Computed values

| Formula | Space group | Case | Theory | Volume [Å3/atom] | measured |
|---|---|---|---|---|---|
| MoPt2-type VNi<sub>2</sub> | - | (010)-plane biaxial strain: -1.6% | HSE12s | 10.8 | unstrained VNi2 (Immm): volume 11.57 Å³/atom (diffraction) |
| tetragonal VTaC<sub>2</sub> | P4mm | - | r²SCAN | 10.2 | - |
| trigonal CaScCu<sub>2</sub>Ge<sub>2</sub> | P-3m1 | - | r2SCAN+SOC | 18.2 | - |
| trigonal CaMg<sub>2</sub>Sb<sub>2</sub> | P-3m1 | under an applied pressure of 8 GPa | PET-OMAD-S (machine-learned potential) | 23.9 | CaMg2Sb2 (P-3m1) at ambient pressure: volume 28.51 Å³/atom (diffraction) |